[DFT-r2SCAN] MgCdZn₂O₄ in P2/m, point defect V_O⁰ (next to 1 Cd, 2 Mg and 3 Zn), simulation box of 32 atoms: calculated largest energy gap near the Fermi level = 1.535 eV, calculated gap between the highest occupied and lowest unoccupied levels = 1.535 eV
[DFT-HSE06] cubic lanthana, point defect Ta_La (site 1 of 2), 1 out of 16: calculated largest energy gap near the Fermi level = 3.970 eV, calculated gap between the highest occupied and lowest unoccupied levels = 0.000 eV, net spin magnetic moment per cell = 2 μB, largest on-site spin moment = 0.041 μB [experimental value: La2O3 (C-form, Ia-3): optical gap 5.6 eV (film, onset of strong absorption, UV absorption edge)]
[DFT-HSE06] LaOAt, 2D slab: calculated largest energy gap near the Fermi level = 4.413 eV, calculated gap between the highest occupied and lowest unoccupied levels = 4.413 eV
[DFT-HSE06] zinc-blende ZnS in F-43m, W substituting for Zn, 1 in 16: calculated largest energy gap near the Fermi level = 2.371 eV, calculated gap between the highest occupied and lowest unoccupied levels = 1.119 eV [experimental value: undoped ZnS (zincblende, F-43m): band gap 3.66 eV (300 K, direct)]
[DFT-HSE06] K₄Cu₂PSb in Amm2: calculated largest energy gap near the Fermi level = 1.809 eV, calculated gap between the highest occupied and lowest unoccupied levels = 1.809 eV
[DFT-r2SCAN] AcScTeO₆ in P312, point defect Scᵢ⁰, simulation box of 27 atoms: calculated largest energy gap near the Fermi level = 1.490 eV, calculated gap between the highest occupied and lowest unoccupied levels = 0.546 eV
[DFT-PBEsol] Al2Ti2GeO9 in C2/m, F substituting for O (site 1 of 7), 1 in 18: calculated largest energy gap near the Fermi level = 2.326 eV, calculated gap between the highest occupied and lowest unoccupied levels = 0.080 eV
[DFT-r2SCAN] KBiSe₂ in R3m: calculated largest energy gap near the Fermi level = 1.357 eV, calculated gap between the highest occupied and lowest unoccupied levels = 1.357 eV [experimental value: KBiSe2 (R-3m): band gap 1.09 eV (powder, diffuse reflectance)]
[DD-r2SCANH] Zn6S5Se in P1: calculated largest energy gap near the Fermi level = 3.323 eV, calculated gap between the highest occupied and lowest unoccupied levels = 3.323 eV
[DFT-HSE06] GeCu₂O₄ in C2/c, point defect Au_Cu, 1 out of 8 (remark: doubtful: a hybrid seldom loses a moment, so this one has probably kept a false state from its start): calculated largest energy gap near the Fermi level = 1.577 eV, calculated gap between the highest occupied and lowest unoccupied levels = 1.421 eV, net spin magnetic moment per cell = 0.000 μB, largest on-site spin moment = 0.760 μB
[PBEsol+D3(BJ)] MgZn2SSe2 in I-4m2: calculated largest energy gap near the Fermi level = 1.714 eV, calculated gap between the highest occupied and lowest unoccupied levels = 1.714 eV
[EV93] Cu2ZnSnS4 in Pmn21, As substituting for S (site 3 of 3), 1 in 16: calculated largest energy gap near the Fermi level = 0.463 eV, calculated gap between the highest occupied and lowest unoccupied levels = 0.000 eV
[DFT-HSE06] LaYCu₂O₂Te₂ in P4mm: calculated largest energy gap near the Fermi level = 2.023 eV, calculated gap between the highest occupied and lowest unoccupied levels = 2.023 eV
[MS0] HfO2 in Pbcn, N substituting for O, 1 in 16: calculated largest energy gap near the Fermi level = 2.670 eV, calculated gap between the highest occupied and lowest unoccupied levels = 1.892 eV [experimental value: undoped HfO2 (phase not stated): band gap 5.5 eV (approximate)]
[DFT-HSE06] Ga6AlP6As in R3m, Si substituting for Ga (site 3 of 6), 1 in 18: calculated largest energy gap near the Fermi level = 1.831 eV, calculated gap between the highest occupied and lowest unoccupied levels = 0.000 eV
[r2SCAN+D4] Ga₂Al₃P₅ in I-4m2, point defect Oᵢ⁰, simulation box of 50 atoms: calculated largest energy gap near the Fermi level = 1.915 eV, calculated gap between the highest occupied and lowest unoccupied levels = 1.915 eV